Zr2N2Te (space group No. 194), +1% biaxial strain in the (0001) plane by LDA -> calculated E_gap 0.00 eV
zinc-blende HgTe, +2.4% biaxial strain in the (001) plane by r²SCAN -> calculated E_gap 0.00 eV [observed: unstrained HgTe (F-43m): band gap 0 eV (a semimetal, at an unstated temperature)]
SrCuZnGa2 (space group I-4m2) by HSE -> calculated E_gap 0.00 eV
FePbF6 (space group R-3) by HSE (remark: doubtful) -> calculated E_gap 0.23 eV
SnPtS2Se2 (space group No. 187) by HSE -> calculated E_gap 0.00 eV
VZrS3Te (space group No. 156) by PBEsol+DMFT -> calculated E_gap 0.00 eV
Ca3GeO (space group No. 74), +2.25% biaxial strain in the (001) plane by LDA -> calculated E_gap 0.00 eV [observed: Ca3GeO (Imma): optical gap 0.8 eV (from a Tauc plot for a direct gap, at room temperature, by diffuse reflectance, on a pressed powder)]
MnAu2 (space group Immm), on the lattice of MnPt2 by HSE -> calculated E_gap 0.00 eV